Compound & Symmetry & experiment & Method & V/N [Å³/atom] \\
\hline
TaNbSi2N6 & C2/c & - & r2SCAN & 11.6 \\
Mg2Be(CN2)3 & Pc & - & r2SCAN+rVV10 & 10.1 \\
TeO₂ & P2₁2₁2₁ & volume = 15.23 Å³/atom (diffraction) & r2SCAN+rVV10 & 14.5 \\
Co₁₆FeMn₇Si₈ & Fm3̄m & - & r2SCAN & 10.9 \\
V6CoP & Pm-3 & - & r2SCAN & 12.4 \\
Al₄Mn₃WSi₄ & P4/nmm & - & r2SCAN & 12.6 \\
AsSe₂ & P2₁ & - & r2SCAN+rVV10 & 25.6 \\
ZrInCuTe₄ & P3m1 & - & r2SCAN+rVV10 & 30.5 \\
Co₂Mo₂Zr₃Si₂ & P2₁ & - & r2SCAN & 16.2 \\
Al2GeSiTe6 & P-1 & - & r2SCAN+rVV10 & 29.2 \\
Co2Au2O5 & P-3m1 & - & r2SCAN+U & 12.4 \\
Mn₃Cu₂Te₄ & Pbcn & - & r2SCAN & 23.1 \\
Mo₅Mn₃Er₈O₂₈ & C2 & - & r2SCAN+U & 12.1 \\
Sc₂Ba₂Se₅ & Ima2 & - & r2SCAN & 31.2 \\
HfNiTe₄ & Pmn2₁ & - & r2SCAN+rVV10 & 27.4 \\
NiPt & R-3m & - & r2SCAN & 13.4 \\
Zr₂Y₂O₂N₂I₃F & Pmmn & - & r2SCAN+rVV10 & 21.3 \\
PdGeAs2 & Pmc21 & - & r2SCAN+rVV10 & 19.4 \\
Bi₄O₅S & P4/mmm & - & r2SCAN+rVV10 & 19.8 \\
Al₂BiSe₅ & P2₁/c & - & r2SCAN+rVV10 & 28.4 \\
Rh₂PtSe₅ & P1̄ & - & r2SCAN+rVV10 & 19.8 \\
In₂CoCuSe₅ & P2₁/c & - & r2SCAN+rVV10 & 23.1 \\
InCuXeBr₄ & R3c & - & r2SCAN+rVV10 & 34.9 \\
AlGa₂Ho₄Si₂ & C2/m & - & r2SCAN & 21.4 \\
FeSrSiO₄ & P1 & - & r2SCAN+U & 13.0 \\
Ta₃SiBi₂ & P1 & - & r2SCAN+rVV10 & 23.1 \\
CaSO₄ & R3m & CaSO4 (Cmcm): volume = 12.73 Å³/atom (diffraction) & r2SCAN & 17.2 \\
WMn₂O₇ & P1̄ & - & r2SCAN+U+rVV10 & 10.0 \\
NbZrO₄ & C2/c & - & r2SCAN & 11.3 \\
CuFeC & P1̄ & - & r2SCAN & 11.2 \\
Bi₅Ni₂ScY₂ & Pm & - & r2SCAN+rVV10 & 25.6 \\
Rh₂CoSr₂ & P3̄m1 & - & r2SCAN & 28.7 \\